DFT results

- MgCdRh8Zn4Sn2 (I4/mmm), on the lattice of MgCdRh8Zn4Ge2: r2SCAN meta-GGA density of electronic states g(E) within roughly 0.4 eV on either side of the Fermi level 0.305 states/eV per atom, shear modulus (VRH average) 93.64 GPa, aggregate Young's modulus Y (VRH) 247.3 GPa, elastic modulus C11 324.1 GPa, elastic modulus C12 187.8 GPa, elastic modulus C13 185.4 GPa
- tetragonal MnFe4Al3 (P4/mmm, #123), under uniaxial strain of -1% in the [001] direction: HISS (remark: doubtful: it relaxed to a cell whose proportions differ from the given one's by over 8%) magnetic moment 1.92 μB/atom
- orthorhombic In3Se (Imm2, #44): r2SCAN meta-GGA a-axis length 4.113 Å, lattice parameter b 11.34 Å, lattice constant c 4.703 Å, D_calc 6.413 g cm⁻³, mean NN distance 2.847 Å, minimum nearest-neighbour distance for In 2.846 Å
- rhombohedral MgSn3C4N8 (R-3m, #166), keeping the MgZn3C4N8 lattice: DFT (PBEsol) calculated energy gap 0.00 eV
- rhombohedral B5P2AsSb2 (R3m, #160), R3m ordered phase, 12% dissimilar pairs: r2SCAN meta-GGA mean atomic volume 14.6 Å³ per atom
- orthorhombic Ta3Mo5 (Imm2, #44), pressure: 8 GPa: r2SCAN meta-GGA density of electronic states g(E) within roughly 0.2 eV on either side of the Fermi level 0.458 states/eV per atom
- CrGaSe3 (P21/m), spins ferromagnetic: rev-vdW-DF2 calculated energy gap 0.48 eV
- orthorhombic Fe2Ni (Immm, #71), +2% equibiaxial strain in (010): DFT (PBEsol) mean atomic volume 11.1 Å³ per atom
- Mg2ZnHgSe4 (Cm), -1% uniaxial strain along [100]: HSE06 hybrid DFT maximum first-shell Se–neighbour separation r_max 2.665 Å, average strain perpendicular to the loading direction 0.301 %
- ZrTiSe4 (P2/m), -2% biaxial strain in the (001) plane: vdW-DF-cx density of electronic states g(E) within roughly 0.2 eV on either side of the Fermi level 0.217 states/eV per atom
- monoclinic Au7Al3 (C2/m, #12): DFT-LDA density of electronic states g(E) within roughly 0.2 eV on either side of the Fermi level 0.254 states/eV per atom
- orthorhombic Rb2CdPb (Cmcm, #63): DFT (PBEsol) shear modulus (VRH average) 6.55 GPa, aggregate Young's modulus Y (VRH) 16.70 GPa, Voigt-Reuss-Hill Poisson ratio ν_VRH 0.274, longitudinal sound speed in the polycrystalline material 2.068 km/s, transverse acoustic velocity v_T in polycrystalline form 1.154 km/s, θ_D from the mean sound velocity 110.6 K
- rhombohedral CoPtCu5 (R3m, #160), +1.2% equibiaxial strain in (0001): PBEsol+DMFT largest screened d-shell local moment in the paramagnetic phase 1.292 μB, largest instantaneous d-electron local moment 1.784 μB, quasiparticle mass enhancement 3.148
- tetragonal Au6PNbS8 (P-4m2, #115): HSE06 hybrid DFT ΔH_f -0.16 eV per atom
- tetragonal TiWRu3Co3 (P-4m2, #115): DFT (PBEsol) calculated energy gap 0.00 eV
- monoclinic YScO4 (Cm, #8), -1% equibiaxial strain in (001): r2SCAN meta-GGA harmonic mean of the directional hole effective masses 2.100 m₀, elastic strain energy 2.234 meV atom⁻¹, ⟨σ_∥⟩ (tension positive) -2.808 GPa
- hexagonal Co3Mn (P-6m2, #187), keeping the Co3Pt lattice: r2SCAN+rVV10 density of electronic states g(E) within roughly 0.2 eV on either side of the Fermi level 0.911 states/eV per atom, average electron speed at the Fermi level 2.730 10⁵ m/s, degree of spin polarisation around E_F -68.18 %, largest local magnetic moment (spin contribution) 3.578 μB; vs experiment: unstrained Co0.75Mn0.25 (alloy, Fm-3m): ordered moment = 0.6 μB (for Co, average moment)
- monoclinic HfTi3Se8 (C2/m, #12), pressure: 2 GPa: r2SCAN meta-GGA a-axis length 11.41 Å, lattice parameter b 7.198 Å, lattice constant c 6.436 Å, D_calc 5.994 g cm⁻³, mean NN distance 2.513 Å, shortest Se–neighbor distance in the first coordination shell 2.502 Å
- rhombohedral RuAgF6 (R-3, #148): HSE06 hybrid DFT calculated energy gap 2.42 eV
- tetragonal FePt4Ni4 (I4/mmm, #139): r2SCAN meta-GGA magnetic moment 0.88 μB/atom
- Ta6CrMo5 (Immm): MACE-MPA-0 (machine-learned potential) (remark: without LO-TO splitting) ω_max(Γ) 239 1/cm
- rhombohedral GaS (R-3m, #166): rSCAN calculated minimum vertical band gap 2.137 eV; vs experiment: GaS (3-layer polytype, R-3m): band gap = 2.55 eV (film, room-temperature photoluminescence)
- orthorhombic In2Ga3P5 (Imm2, #44): HSE06 hybrid DFT maximum first-shell Ga–neighbour separation r_max 2.409 Å
- rhombohedral Hg2Be3SSe4 (R3m, #160): PET-MAD-S 1.6 (machine-learned potential) lowest optical-branch frequency at the BZ center (negative for an imaginary mode) 14.76 1/cm